formula & space group & system & functional & remark & result & measured \\
\hline
Hg2Zn2S3Se & P3m1, no. 156 & neutral Zn antisite on the Hg site (Zn_Hg) (next to 1 S and 3 Se), 32-atom simulation cell, with respect to the elemental phases & MACE-MPA-0 (machine-learned potential) & - & E_form -1.32 eV & - \\
Mg4ZnO5 & I4/m & (110) surface, 18.9 Å film & DFT-PBE & - & EA 2.25 eV & - \\
B3PN2 & Cmc21 & - & MACE-MPA-0 (machine-learned potential) & - & shear modulus (VRH average) 107.5 GPa; VRH-averaged elastic modulus E 273.2 GPa; maximum phonon frequency at Γ (simulation cell) 665.6 cm⁻¹; enthalpy of mixing ΔH_mix from the P63mc end members BN and BP 546.1 meV per atom; ν (Hill average) 0.271; HV (empirical estimate) 16.23 GPa & - \\
ordered AlP0.5As0.5(11-20) slab & R3m, no. 160 & 4.0 Å thick & DFT-PBE & - & calculated direct band gap 2.218 eV & - \\
beta-Mg2Si(111) slab & - & 7.3 Å thick & MACE-MPA-0 (machine-learned potential) & - & γ_surf 0.66 J/m^2 & - \\
cadmium chloride CdCl2 & R-3m, no. 166 & 2D form, 4 layers thick & DFT-PBE & - & calculated energy band gap 3.57 eV & bulk CdCl2 (R-3m): band gap = 6.4 eV (single crystal, near-normal-incidence reflectance) \\
TiSnSe4O12 & P-1, no. 2 & - & DFT-PBE & - & calculated energy band gap 2.75 eV & - \\
face-centered cubic Ni & - & neutral N interstitial (N_i), 27-atom simulation cell, with respect to the elemental phases & PET-OMat-S (machine-learned potential) & - & E_form 0.62 eV & - \\
SnGe3Si2N8 & R3m, no. 160 & Al-for-Si substitution (Al_Si) (6-fold site), site fraction 1/4 & hybrid DFT (HSE06) & doubtful & total spin magnetic moment of the cell 0.997 μB & - \\
VFe & Pm-3m & (110) surface, 6.0 Å film & DFT (r2SCAN) & doubtful & net magnetization 0.16 μ_B/atom & - \\
InGa3Al2P2As4 & P1 & - & PET-MAD-S 1.6 (machine-learned potential) & - & B0 67 GPa & - \\
Pb2SSe & R-3m & (10-10) surface, 6.1 Å film & DFT (LDA) & doubtful: it includes the strain energy of another functional's geometry & γ_surf 0.57 J/m^2 & - \\
TiSi2-type TiGe2 & - & - & DFT-PBEsol & - & atomic volume 15.5 Å³ per atom & volume = 15.97 Å³/atom (diffraction) \\
lithium iridium rhenium oxide Li2IrReO6 & R-3, no. 148 & Zn-for-Li substitution (Zn_Li), 12.5% Zn doping & DFT-PBEsol & - & calculated E_gap (HOMO-LUMO) 0.000 eV & - \\
Ni3IrGe2Si2 & I4mm & (100) surface, 6.9 Å film & DFT-PBE & - & work function 4.69 eV & - \\
CrSiTe3 & - & neutral Cr antisite on the Si site (Cr_Si) in a sheet, 30-atom supercell & DFT-PBEsol & doubtful & EA 4.77 eV & - \\